| Formula | Symmetry | measured | Method | Incompressibility [GPa] |
|---|---|---|---|---|
| zinc-blende AlAs | F-43m | bulk modulus 77.2 GPa | r2SCAN meta-GGA | 76 |
| open-framework silicon (Si24) | - | bulk modulus 91 GPa (powder, synchrotron X-ray diffraction in a diamond anvil cell) | MACE-MPA-0 (machine-learned potential) | 73 |
| GaAlS3 | C2/m | - | MACE-MPA-0+D3(BJ) (machine-learned potential) | 84 |
| IrNi7Ge2Si6 | Pm | - | MACE-MPA-0 (machine-learned potential) | 159 |
| BiIn2GaO6 | R3 | - | DFT (PBE) | 146 |
| MnFePtNi | P4mm | - | DFT (PBEsol) | 197 |
| HgBe3S2Se2 | P3m1 | - | SevenNet-0 (machine-learned potential) | 60 |
| YHfN2 | P4/mmm | - | PET-OMat-S (machine-learned potential) | 203 |